At the HSE06 level, Mn5O8 (C2/m, No. 12) shows a largest local moment of 4.13 μ_B, a μ0M of 0.00 T and a ferromagnetic stabilization energy relative to the lowest competing magnetic order of -17 meV per magnetic atom. As measured, it has an ordered moment of 2.4 μB (for Mn, 9 K, neutron powder diffraction).

At the r2SCAN level, Rb4CaBr6 (R-3c) shows a mean atomic volume of 38.0 A^3/atom.

According to r²SCAN+rVV10, Ba6GaZn2 (I4/mmm, No. 139) has a Wulff-shape surface energy Σγ_hkl A_hkl/ΣA_hkl of 0.45 J m-2, a fractional area of the dominant set of symmetry-equivalent faces on the Wulff polyhedron of 34 %, a flatness of the equilibrium crystal habit of 1.54, an elongation of the Wulff polyhedron of 1, a Wulff crystal sphericity of 0.90 and a 5 nm particle formation energy of -0.048 eV atom⁻¹.

According to HSE06, GdKNaNbO5 (P4/nmm, No. 129) has a theoretical band gap of 4.73 eV.

At the r2SCAN level, the (0001) surface of Dy2Cu12Ga5 (R-3m) shows a specific surface energy of 1.45 J m-2.

At the the study of adsorption in HSE06+D4 (starting from r²SCAN's structures) level, the (110) AgCs surface (Pm-3m, No. 221) (remark: at this coverage) shows an E_ads of COOH (HSE06+D4) of -0.89 eV.

At the r²SCAN+rVV10 level, Cu3RbS2 (P-3m1, No. 164) shows a bulk modulus of 22 GPa.

According to r2SCAN, Sb4Sc5Se (Immm, No. 71) has a mass per unit volume of 5.37 g/cm3, a decomposition energy ΔEd (compound minus competing phases) of 11 meV/atom, a cohesion energy of 4.53 eV atom⁻¹ and an electronic DOS g(EF) of 0.27 per eV per atom.

According to r2SCAN, FeTe2 (Pa-3, No. 205) has a net magnetization of 0.00 μB per atom.

At the r2SCAN level, AuO6Sc3 (P-1, No. 2) shows a net magnetization of 0.00 μB per atom.

At the a learned potential, in random cells that it relaxed and DFT didn't level, AgSbTe2 (R-3m, No. 166) (pair: Ag Sb) shows a MLFF-predicted energy of ordering for MLFF-relaxed structures not relaxed in DFT of 22 meV/atom.

According to r2SCAN, CuO4Ru (Pnc2, No. 30) has a mass per unit volume of 6.34 g/cm3, a decomposition energy ΔEd (compound minus competing phases) of 35 meV/atom, a cohesion energy of 4.44 eV atom⁻¹ and an electronic DOS g(EF) of 0.19 per eV per atom.

At the r2SCAN level, the (101) surface of alpha-MoSi2 (I4/mmm) shows a specific surface energy of 2.34 J m-2.

According to LDA, GeN2Y3 (P63/mmc, No. 194) has a mass per unit volume of 6.05 g/cm3, a decomposition energy ΔEd (compound minus competing phases) of 74 meV/atom and an electronic DOS g(EF) of 0.18 per eV per atom.

According to HSE06, K5O4Sc (Pmmn, No. 59) has a theoretical band gap of 3.68 eV.

According to the study of adsorption in HSE06+D4 (starting from r²SCAN's structures), the (01-18) C4Ti3W surface (R-3m, No. 166) has a H adsorption energy (HSE06+D4) of -0.39 eV.

At the HSE06 level, CuHg2AlS4 (I-42m) shows an enthalpy of formation of -0.60 eV atom⁻¹.

According to r2SCAN, HoLiO2 (P21/c, No. 14) (remark: 4f moments left out) has a net magnetization of 0.00 μB per atom.

According to r²SCAN+U, the (100) GeO4V surface (I41md, No. 109) has an adsorption energy of NH3 at a cation site of -1.33 eV.

According to DD-r²SCANH with spin-orbit coupling, BiLiO2 (P4/nmm, No. 129) has an energy by which the lowest direct gap exceeds the band gap with the DD-r2SCANH functional of 0.00 eV.

According to r²SCAN+rVV10, Nb3Se4 (P63/m, No. 176) has an elongation of the Wulff polyhedron of 1.25, a flatness of the equilibrium crystal habit of 1, a fractional area of the dominant set of symmetry-equivalent faces on the Wulff polyhedron of 55 %, a Wulff-shape surface energy Σγ_hkl A_hkl/ΣA_hkl of 0.87 J m-2, a 5 nm particle formation energy of -0.880 eV atom⁻¹ and a Wulff crystal sphericity of 0.93.

According to HSE06, zinc-blende ZnS (F-43m) has a net magnetization of 0.00 μB per atom.

According to r2SCAN, AlB2-type CaGa2 (P6/mmm) has a bulk modulus of 50 GPa.

At the r2SCAN level, Au2DySi2 (I4/mmm, No. 139) (remark: 4f moments left out) shows a net magnetization of 0.00 μB per atom.

At the PBEsol level, a neutral Ca vacancy in CaPtGe (Pnma) (Ca-rich) shows an energy of formation of 3.16 eV.

According to r2SCAN, Zr6Pb2O (P4/mnc) has a mass per unit volume of 8.79 g/cm3, a decomposition energy ΔEd (compound minus competing phases) of 125 meV/atom, a cohesion energy of 5.49 eV atom⁻¹ and an electronic DOS g(EF) of 0.56 per eV per atom.

According to r2SCAN, Li3MnNb4O12 (P1, No. 1) has an enthalpy of formation of -2.69 eV atom⁻¹.

At the r2SCAN level, BiO3Tm (R3c, No. 161) shows a mass per unit volume of 9.25 g/cm3 and a decomposition energy ΔEd (compound minus competing phases) of 42 meV/atom.

At the a hydrogen-like model (on r²SCAN's band mass) level, Cu vacancy in stannite Cu2HgSnSe4 (I-42m) (remark: a hydrogen-like estimate) shows a HSE06 defect acceptor level above the VBM of 0.12 eV.

According to r2SCAN, the (10-11) BaLiP surface (P63/mmc, No. 194) (remark: may be polar) has a specific surface energy of 0.86 J m-2.

At the vdW-DF-cx level, AsSe2 (C2, No. 5) shows a mean atomic volume of 24.1 A^3/atom.

At the HSE06 level, CuIn3Se5 (P1, No. 1) shows a theoretical Eg (direct) of 1.18 eV and a theoretical energy gap including spin-orbit interaction of 1.12 eV. When CuIn3Se5 (phase not stated) is measured, the band gap is 1.21 eV (ordered vacancy compound, depends on preparation).